1. C₆CrO₆ (Pnma): BEEF-vdW formation energy -0.81 eV/atom
2. Bi₆Cu₃IS₁₀ (Pnma): r2SCAN-L formation energy -0.40 eV/atom
3. powellite (CaMoO₄): GGA-PBE (remark: without LO-TO splitting) highest zone-center phonon 863 cm-1 [experiment: highest zone-centre phonon 880 cm⁻¹ (scheelite, powder, Raman)]
4. CuLaOS (P4/nmm): rVV10 formation energy -2.15 eV/atom
5. LaPd2As2 (I4/mmm): vdW-DF-cx volume 19.1 Å³/atom
6. rhombohedral Bi2Te3 (R-3m): r2SCAN-L lattice constant a 4.421 Å, lattice constant c 32.886 Å [experiment: a = 4.383, c = 30.487 Å (tellurobismuthite, hexagonal axes)]
7. Ba₂CuO₆Te (C2/m): optB86b-vdW calculated least direct gap 0.64 eV
8. Cl₃Y (C2/m): optB86b-vdW lattice constant a 6.853 Å, lattice constant b 11.753 Å, lattice constant c 6.344 Å, cell angle β 111.06 degrees [experiment: a = 6.92, b = 11.94, c = 6.44 Å (diffraction, on the paper's own axes)]